Simulation summary

Q: What does DFT-PBEsol give for a (11-20)-oriented surface of AlTiSiN (No. 186) (5.7 Å thick film) (remark: doubtful: the cells may differ in a second way, such as a distortion that only some of them made, so their differences needn't come from the stated change)?
A: The mean density of states in a window of roughly ±0.2 eV centred on EF is 0.448 states/eV per atom.

Task: estimate the hybrid DFT (HSE06) result for Ce₄S₅O₃ (No. 215).
Answer: theoretical band-gap energy 1.6 eV

Q: What does DFT (r2SCAN) give for the (010) surface of YNiZn3 (P21/m) (8.0 Å film)?
A: The average nearest-neighbor distance ⟨dNN⟩ is 2.484 Å, the separation of the film's two opposite outermost atomic planes is 6.224 Å and the minimum interatomic distance is 2.397 Å.

Task: estimate the vdW-DF-cx result for the (100) surface of NiAl2 (Immm) (6.2 Å film) (remark: doubtful: it includes the strain energy of another functional's geometry).
Answer: specific surface energy 1.9 J/m²

Q: What does DFT (r2SCAN) give for a neutral Ta vacancy (V(Ta)) (site 1 of 2) in Ta₃Mo (No. 71) (36-atom supercell)?
A: The mean density of states in a window of roughly ±0.4 eV centred on EF is 0.981 states/eV per atom.

Task: estimate the hybrid DFT (HSE06) result for a (010)-oriented surface of Sr₂MgPt₂Sn₃ (No. 8) (6.6 Å thick film).
Answer: mean density of states in a window of roughly ±0.2 eV centred on EF 0.317 states/eV per atom

Task: estimate the DFT-PBEsol result for CePt (No. 63).
Answer: unit cell dimension a 3.789 Å, b-axis lattice constant 10.91 Å, c 4.342 Å, mass per unit volume 12.40 g/cc, average nearest-neighbor distance ⟨dNN⟩ 2.919 Å and minimum interatomic distance 2.919 Å
As measured, it has a = 3.884, b = 10.845, c = 4.516 Å (diffraction, on the paper's own axes).

Q: What does DD-PBE0 give for Co substituting for Se (Co(Se)) (site 1 of 3) in hafnium triselenide (No. 11) (1 out of 24)?
A: The theoretical energy gap between occupied and unoccupied states is 0.000 eV, the total spin magnetic moment of the cell is 3 μ_B and the maximum site-projected spin moment is 1.846 μ_B.